First-principles data

ordered Ge0.5Si0.5O2 [No. 9] / DFT (PBE) / formation energy per atom -2.18 eV per atom
Bi1 Ge2 Sb1 Se5 [No. 8] / PET-MAD-S 1.6 (machine-learned potential) / formation energy per atom -0.23 eV per atom
Ga2AlInAs2Bi2 [Pm] / DFT (PBEsol) / formation energy per atom -0.08 eV per atom
ordered Sn0.25Ge0.75F2 [No. 5] / PET-MAD-S 1.6 (machine-learned potential) / formation energy per atom -2.25 eV per atom
BiSb3Se2Te4 [Cm], sheet, 1 layer / PBE+D3(BJ) / formation energy per atom -0.13 eV per atom
B2 Fe1 Ni1 [No. 31] / SevenNet-0 (machine-learned potential) / formation energy per atom -0.33 eV per atom
Pb2 Pd1 [No. 140] / DFT (PBE) / formation energy per atom -0.20 eV per atom
H6 In1 O6 Y1 [No. 174] / SevenNet-l3i5+D3(BJ) (machine-learned potential) / formation energy per atom -1.56 eV per atom
Mo1 Ta1 W2 [No. 40] / DFT (PBEsol) / formation energy per atom 0.10 eV per atom
Ge1 Sb4 Se8 Sn1, ultrathin sheet / r2SCAN meta-GGA (remark: doubtful: it includes the strain energy of another functional's geometry) / formation energy per atom -0.24 eV per atom
S phase (MgCuAl2) / DFT (PBEsol) / formation energy per atom -0.18 eV per atom; vs lab value: formation enthalpy -63.22 kJ/mol
Hf3 O2 Sn3 [No. 189] / DFT (PBEsol) / formation energy per atom -1.31 eV per atom
Al1 N4 Ti2 Y1 [No. 111] / r2SCAN meta-GGA (remark: doubtful: it includes the strain energy of another functional's geometry) / formation energy per atom -1.45 eV per atom
NbVO5 [Cm] / DFT (PBEsol) / formation energy per atom -2.48 eV per atom
ordered PdGe0.5Si0.5 [No. 4] / DFT (PBE) / formation energy per atom -0.37 eV per atom
BaSn [Cmcm] / SevenNet-l3i5 (machine-learned potential) / formation energy per atom -0.73 eV per atom
Hf2 N4 Ti1 Zr1 [No. 8] / r2SCAN meta-GGA (remark: doubtful: it includes the strain energy of another functional's geometry) / formation energy per atom -1.97 eV per atom
wurtzite zinc oxide [No. 186] / DFT (PBE) / formation energy per atom -1.42 eV per atom; vs lab value: formation enthalpy -1.817 eV/atom (zincite, 298 K)
trigonal antimony triiodide / rev-vdW-DF2 / formation energy per atom -0.65 eV per atom; vs lab value: formation enthalpy -100.4 kJ/mol (hexagonal, 298 K)
molybdenum mononitride (MoN) [No. 194] / DFT (PBE) / formation energy per atom -0.42 eV per atom; vs lab value: MoN (phase not stated): formation enthalpy -17 kcal/mol
Bi2Sb6SeSTe10 [Pm] / PET-OMAD-S+D3(BJ) (machine-learned potential) / formation energy per atom -0.18 eV per atom
LaYO3 [P3m1] / DFT (PBEsol) / formation energy per atom -3.53 eV per atom
2H-tungsten ditelluride [No. 194], ultrathin sheet, 1L / PET-OMAD-S (machine-learned potential) (remark: doubtful: it includes the strain energy of another functional's geometry) / formation energy per atom -0.03 eV per atom
Cd2InGa3S8 [C2] / r2SCAN+D3(BJ) (remark: doubtful: it includes the strain energy of another functional's geometry) / formation energy per atom -0.86 eV per atom